At the rSCAN level, CdSiN₂ (R3m, no. 160) (at 8 GPa) shows a computed electronic band gap of 0.00 eV.
According to PBE+U, Pb₂HfTiO₆ (P4/mmm, no. 123) has a computed electronic band gap of 2.13 eV.
According to HSEsol, ordered CdS₀.₅Te₀.₅ (P3m1, no. 156) has a computed electronic band gap of 0.83 eV.
According to PBEsol, Ba₂SnTiO₆ (Amm2, no. 38) (+1.5% uniaxial strain along [001]) has a computed electronic band gap of 2.25 eV.
According to rVV10, Sn₄C₉Si₃ (P3m1, no. 156) (+2.4% biaxial strain in the (0001) plane) has a computed electronic band gap of 0.00 eV.
At the HSEsol level, HfSnS₂Se₂ (C2, no. 5) shows a computed electronic band gap of 1.83 eV.
At the PBEsol level, Nb₂TiVSe₈ (C2/m, no. 12) (+1.5% biaxial strain in the (001) plane) shows a computed electronic band gap of 0.00 eV.
According to HSEsol, Sn₂Sb₂Se₅ (Cm, no. 8) has a computed electronic band gap of 0.00 eV.
At the HSE06@PBE level, MgCdZn2S4 (P3m1) shows a computed electronic band gap of 2.73 eV.
According to GW (G₀W₀@LDA), Mg₃PSb (P3m1, no. 156) (at 2 GPa) (remark: doubtful: the k-points may have missed a band edge, or a crossing of bands) has a computed electronic band gap of 1.11 eV.
At the revPBE+D3(BJ) level, GeF2 (Pnma) (+1.5% biaxial strain in the (001) plane) shows a computed electronic band gap of 4.17 eV.
According to PBEsol, CeOS (F-43m) has a computed electronic band gap of 1.12 eV.
At the r2SCAN level, HfZr3O8 (Pmm2) shows a computed electronic band gap of 4.91 eV.
At the WC level, Hf₄Ta₃ (Imm2, no. 44) (at 12 GPa) shows a computed electronic band gap of 0.00 eV.
According to r2SCAN+rVV10, Si₄CSn₃ (Pm, no. 6) (at 0.5 GPa) has a computed electronic band gap of 0.00 eV.
According to PBE0@PBE, Li₂ZrTeO₆ (R3, no. 146) has a computed electronic band gap of 5.50 eV. Experiment gives it a band gap of 4.08 eV.